DFT results

Within Meep, on r2SCAN, hafnium nitride (Hf6N5) [C2/m, no. 12] is found to have a contrast of the mask's dense lines of 99.9 % and a mask's difference in best focus between two pitches of 8.9 nm.

Sc3AsS2 [Immm] was studied in r²SCAN, where its density equals 4.06 g/cm³, its energy above competing phases equals 6 meV/atom and its states at Fermi level equals 0.46 per eV per atom.

intermetallic ScRh4In3 [I4/mmm, no. 139] was studied in r2SCAN+rVV10, where its formation energy equals -0.74 eV per atom.

Within r²SCAN, intermetallic Y2Co3Ru [R-3m, no. 166] is found to have a largest atomic moment of 1.68 μB, a magnetisation of 0.53 T and a size of the spin polarisation at Fermi level of 34 %.

intermetallic Co5Ir [C2/m, no. 12] was studied in r²SCAN, where its bulk modulus equals 215 GPa.

Sc2TiO5 [Cmc21] was studied in AMSET without the carriers' screening of phonons (r2SCAN's bands fitted to HSE06's, with spin-orbit coupling), where its mobility of holes at 900 K by AMSET equals 1 cm²/(V s), its peak power factor with holes at 900 K by AMSET equals 3.0 μW/(cm K²), its Seebeck coefficient with 10¹⁹ holes per cm³ at 900 K by AMSET equals 556 μV/K, its peak figure of merit with holes at 900 K for an assumed lattice equals 0.25, its mobility of holes at 900 K by AMSET along the second-best axis equals 0.0 cm²/(V s) and its rate at which polar phonons scatter holes in the pure crystal at 900 K equals 676.3 per ps.

intermetallic CaCuBi [P63/mmc, no. 194] was studied in r²SCAN, where its transmittance of daylight through a film 200 nm thick equals 0.00 %, its plasmonic quality −ε1/ε2 at 555 nm equals 0.00, its reflectance at 555 nm equals 58 % and its contrast of the reflectance between polarisations at 555 nm equals 1 points.

Ga4GeAs2Se [I-42m, no. 121] was studied in AMSET without the carriers' screening of phonons (r2SCAN's bands fitted to HSE06's, with spin-orbit coupling), where its share of polar phonons in the pure crystal's scattering of holes at 600 K equals 87 %, its ratio of the best axis's peak power factor with holes at 600 K by AMSET to the worst axis's at that doping equals 1.0, its peak power factor with holes at 600 K by AMSET along the best axis equals 41.3 μW/(cm K²), its conductivity with 10¹⁹ holes per cm³ at 600 K by AMSET equals 85 S/cm and its mobility with 10¹⁹ holes per cm³ at 600 K by AMSET equals 53 cm²/(V s).

Within r²SCAN, the (011) surface of V5AlC2 [Immm] is found to have a surface energy of 2.57 J/m².

Within HSEsol, In3CuSb2Te2 [P-4m2, no. 115] is found to have a formation energy of -0.29 eV per atom.

CuHgInTe3 [Cm] was studied in Boltzmann equation in r2SCAN (remark: without scattering by electrons), where its ratio of the best direction's lattice thermal conductivity to the worst's at 300 K by the Boltzmann equation in r2SCAN equals 1.41, its lattice thermal conductivity in its worst direction at 300 K by the Boltzmann equation in r2SCAN equals 1.38 W/(m K) and its mean lattice thermal conductivity in r2SCAN at 300 K equals 1.66 W/(m K).

Within GGA-PBEsol, A15 Ti3Sb is found to have a bulk modulus of 130 GPa.

Bi3O2S3 [I4/mmm, no. 139] was studied in BSE on r2SCAN, where its linear dichroism of the S K edge equals 0.36 Mb and its depth of the S K edge's first peak under the conduction band by the Bethe-Salpeter equation equals -1.0 eV.

intermetallic ScNiSn [P-62m, no. 189] was studied in r²SCAN, where its bulk modulus equals 115 GPa.

tantalum vanadium carbide (TaV2C) [I4/mmm, no. 139] was studied in r²SCAN, where its theoretical band gap equals 0.00 eV.

SrRhBi2 [Immm] was studied in r2SCAN+rVV10, where its net magnetic moment equals 0.00 μB per atom.

intermetallic PdPt8 [I4/mmm, no. 139] was studied in r2SCAN, from the optical spectrum, where its plasma energy of the free electrons equals 7.68 eV.

SnHgAg2Te2S2 [C2, no. 5] was studied in r²SCAN, where its volume equals 28.8 Å³ per atom.

Within r²SCAN, YHf2Ru3 [P-3m1] is found to have a shear modulus of 86 GPa and a Young's modulus of 222 GPa.

scandium iron antimonide (Sc6FeSb2) [P-62m, no. 189] was studied in r²SCAN, where its bulk modulus equals 75 GPa.

AgAsSe2 [R-3m, no. 166] was studied in rev-vdW-DF2, where its volume equals 21.4 Å³ per atom. When it is measured, the volume is 22.54 Å³/atom (diffraction).

vanadium aluminum carbide (V5Al2C3) [R-3m, no. 166] (start: PBEsol) was studied in G₀W₀@PBEsol, where its lifetime of electrons at 2 eV by G0W0 from PBEsol equals 3.4 fs, its inelastic mean free path of electrons at 2 eV by G0W0 from PBEsol equals 0.7 nm, its lifetime of holes at 2 eV by G0W0 from PBEsol equals 5.7 fs, its inelastic mean free path of holes at 2 eV by G0W0 from PBEsol equals 1.4 nm and its inelastic mean free path of electrons at 5 eV by G0W0 from PBEsol equals 0.4 nm.

chalcopyrite copper aluminum diselenide was studied in r²SCAN, where its density equals 4.77 g/cm³, its energy above competing phases equals -37 meV/atom and its cohesive energy equals 3.89 eV/atom. When it is measured, the density is 4.7 g/cm³ (chalcopyrite).

Pr4SiSe3 [I4/mmm, no. 139] was studied in r2SCAN+rVV10, where its volume equals 27.4 Å³ per atom.